Calculated properties

[DFT-PBE] Ir: density of states N(E) averaged over approximately EF ± 0.2 eV = 0.949 states/eV per atom, average Fermi velocity = 7.753 10⁵ m/s, polarization-averaged intraband plasma energy = 10.46 eV, mean ρ0 × λ over crystal directions = 3.736 10⁻¹⁶ Ω m²; vs experiment: Ir (Fm-3m): product of resistivity and mean free path = 3.8 10⁻¹⁶ Ω m² (film, 295 K, by Fuchs' model, Fuchs-Sondheimer fit of resistivity against thickness)
[DFT-PBEsol] AlB2-type MoB2: volume per atom = 8.6 Å³ per atom; vs experiment: volume = 8.27 Å³/atom (diffraction)
[Stillinger-Weber (force field)] HgZn2Te3 in I-4m2: incompressibility = 48 GPa
[DFT-PBE] ZnSe: volume per atom = 23.7 Å³ per atom; vs experiment: volume = 22.55 Å³/atom (diffraction)
[DFT-PBE] B2 MgAu in Pm-3m: volume per atom = 18.0 Å³ per atom; vs experiment: volume = 17.31 Å³/atom (diffraction)
[rVV10] Ba2N in R-3m: density of states N(E) averaged over approximately EF ± 0.2 eV = 0.657 states/eV per atom, average Fermi velocity = 2.772 10⁵ m/s
[DFT-PBE] fergusonite LaNbO4, at p = 12 GPa: volume per atom = 13.0 Å³ per atom; vs experiment: LaNbO4 (C2/c) at ambient pressure: volume = 13.85 Å³/atom (diffraction)
[PBE+rVV10L] rutile SnO2, under biaxial strain of -2.4% in the (001) plane: computed direct gap Eg,dir = 1.140 eV; vs experiment: unstrained SnO2 (rutile, P42/mnm): band gap = 3.8 eV (powder, UV-vis-NIR diffuse reflectance)